Calculated properties

Task: estimate the r²SCAN result for Sr2BeCrN4 [I-4].
Answer: volume 13 Å^3/atom

Task: estimate the r²SCAN result for PbGe2O6 [P-31m].
Answer: volume 11 Å^3/atom

Task: estimate the r²SCAN result for CrIr2Zn [P63/mmc] (spin-unpolarized).
Answer: volume 13 Å^3/atom

Task: estimate the r²SCAN result for Tl2PbZrSe4 [C2/c].
Answer: volume 29 Å^3/atom
In the lab, it shows a volume of 27.93 Å³/atom (296 K, diffraction).

Q: What does r²SCAN+U give for FeAl(PO4)2 [P1]?
A: The volume is 14 Å^3/atom.

Q: What does r²SCAN give for Pb2FeSbO6 [C2]?
A: The volume is 14 Å^3/atom.

Task: estimate the HSEsol result for Y4Te3S4 [C2/m].
Answer: volume 27 Å^3/atom

Q: What does r²SCAN give for Ca3La2Ag5 [R-3m]?
A: The volume is 26 Å^3/atom.